Computed values

| Crystal | Symmetry | Case | Theory | Remark | Result | experiment |
|---|---|---|---|---|---|---|
| Mo2CSi | Imm2, #44 | - | HSE06 hybrid DFT | - | energy of formation 0.09 eV per atom | - |
| Ba3PtO4 | I4/mmm, #139 | +1% equibiaxial strain in (001) | DFT-LDA | - | energy relative to the unstrained cell 3.396 meV/atom; mean in-plane stress, positive in tension 3.349 GPa | - |
| GaO | Imm2, #44 | uniaxial [010] strain of +0.5% | HSE06 hybrid DFT | - | calculated smallest direct gap 2.828 eV | - |
| CMo2 | P-3m1, #164 | +1.5% equibiaxial strain in (10-10) | PBEsol+DMFT | - | largest lasting moment of a d shell in the paramagnet 0.075 μB; largest instantaneous moment of a d shell 1.751 μB; mass enhancement of the quasiparticles 1.109 | - |
| SrSiN2 | I-42d, #122 | - | MS0 | - | calculated band gap 3.92 eV | SrSiN2 (P21/c): optical gap 4.2 eV (roughly, at an unstated temperature) |
| CsRbNaIrCl6 | F-43m, #216 | - | DFT (PBEsol) | - | mean electronic relative permittivity 3.287; long-wavelength refractive index (mean over directions) 1.813; birefringence (extraordinary less ordinary index) 0.000 | - |
| SrCaMgTeO6 | Cm, #8 | - | r2SCAN meta-GGA | doubtful: the cell and its end members may not have kept one structure | energy of mixing from Sr2MgTeO6 and Ca2MgTeO6 in the C2/m structure 9.912 meV/atom | - |
| MnCo2FeN | P4/mmm | - | r²SCAN+rVV10 | - | volume 10.7 Å³ per atom | - |
| SrNiAuZn | R3m, #160 | - | HSE06 hybrid DFT | - | density of states within about 0.2 eV of the Fermi level 0.365 states/eV per atom; mean Fermi velocity 6.925 10⁵ m/s | - |
| LiTaIrAl | F-43m, #216 | - | DFT-LDA | without LO-TO splitting | top optical phonon 457 cm⁻¹ | - |
| Al4BAs3Sb2 | Cm, #8 | - | DFT (PBEsol) | - | transverse speed of sound in a polycrystal 3.111 km/s; elastic Debye temperature 362.1 K | - |
| rutile SnO2 | P42/mnm | +1.5% shear strain between [100] and [001] | DFT (PBEsol) | - | energy relative to the unstrained cell 0.764 meV/atom; shear stress 1.331 GPa | - |
| NiSn2 | Fm-3m, #225 | - | DFT (PBEsol) | - | lowest optical phonon at the zone centre (negative if imaginary) 146.8 cm⁻¹ | - |
| wurtzite BeS | - | under 4.5 GPa pressure | r2SCAN meta-GGA | - | lattice constant a 3.387 Å; lattice constant c 5.589 Å; density 2.457 g/cm³; mean distance to the nearest neighbour 2.079 Å; shortest distance from S to its first shell of neighbours 2.079 Å; longest distance from S to its first shell of neighbours 2.088 Å | BeS (ZnS type, F-43m) at ambient pressure: density 2.36 g/cm³ |
| SrCuSn2Si | I4mm, #107 | keeping the SrPtSn2Si lattice | r2SCAN meta-GGA | - | mean distance to the nearest neighbour 2.720 Å; mean distance from the Cu site to its first shell of neighbours 2.355 Å | - |
| Ta2Si | I4/mcm, #140 | -1.5% equibiaxial strain in (001) | HSE06 hybrid DFT | - | density of states within about 0.2 eV of the Fermi level 0.386 states/eV per atom; mean in-plane stress, positive in tension -5.634 GPa | - |
| CsNaPH | P3m1, #156 | under 3 GPa pressure | SG4 | - | lowest optical phonon at the zone centre (negative if imaginary) 115.7 cm⁻¹; mean electronic relative permittivity 5.267; long-wavelength refractive index (mean over directions) 2.295; birefringence (extraordinary less ordinary index) -0.024 | - |
| Sc3RuCu2 | P4/mmm, #123 | - | DFT (PBEsol) | - | volume 16.4 Å³ per atom | - |
| SrGeF6 | Fm-3m, #225 | - | PET-MAD-S 1.6 (machine-learned potential) | - | lowest optical phonon at the zone centre (negative if imaginary) -34.07 cm⁻¹ | - |
| KNa2BN2 | I4/mmm, #139 | - | PBEsol+D3(BJ) | - | energy of formation -0.77 eV per atom | - |
| Al2CS | I-42d, #122 | - | HSE06 hybrid DFT | - | calculated band gap 2.54 eV | - |
| Pd5CdSe | P4/mmm | - | vdW-DF3-opt1 | doubtful: it includes the strain energy of another functional's geometry | energy of formation -0.27 eV per atom | - |
| La2Al2SeS3 | Pm, #6 | - | PET-OMat-S (machine-learned potential) | - | bulk modulus 56 GPa | - |
| NaAlTe2 | P-4m2, #115 | - | PBEsol+D3(BJ) | - | lowest optical phonon at the zone centre (negative if imaginary) 36.66 cm⁻¹ | - |
| In6PAs3Sb2 | P3m1, #156 | - | PET-OMat-S (machine-learned potential) | - | elastic constant C44 15.07 GPa; Poisson's ratio (Hill average) 0.302; Vickers hardness (empirical estimate) 2.963 GPa; longitudinal speed of sound in a polycrystal 3.637 km/s; transverse speed of sound in a polycrystal 1.936 km/s; elastic Debye temperature 204.1 K | - |
| TlInTi2O7 | C2, #5 | - | r2SCAN meta-GGA | - | static permittivity 15.5 | - |
| Cd5SSe3Te | R3m | - | PET-MAD-S 1.6 (machine-learned potential) | - | shear modulus (Hill average) 15.57 GPa; Young's modulus (Hill average) 42.07 GPa; elastic constant C11 71.65 GPa; elastic constant C12 35.73 GPa; elastic constant C13 32.63 GPa; elastic constant C33 77.40 GPa | - |
| PbZn4Se2Te3 | R3m, #160 | - | DFT (PBEsol) | without LO-TO splitting | top optical phonon 217 cm⁻¹ | - |
| YAlO3 | Pnma | at 3 GPa | DFT (PBEsol) | without LO-TO splitting | top optical phonon 732 cm⁻¹ | - |
| SrTiO3 | P21/m | - | r2SCAN meta-GGA | - | volume 16.3 Å³ per atom | SrTiO3 (Pm-3m): volume 11.85 Å³/atom (diffraction) |
| RuAuSn4 | P4/mmm | - | PET-OMat-S (machine-learned potential) | - | energy of formation -0.14 eV per atom | - |
| paraguanajuatite (Bi2Se3) | - | uniaxial [0001] strain of -3% | r²SCAN+D3(BJ) | - | lowest optical phonon at the zone centre (negative if imaginary) 41.72 cm⁻¹ | - |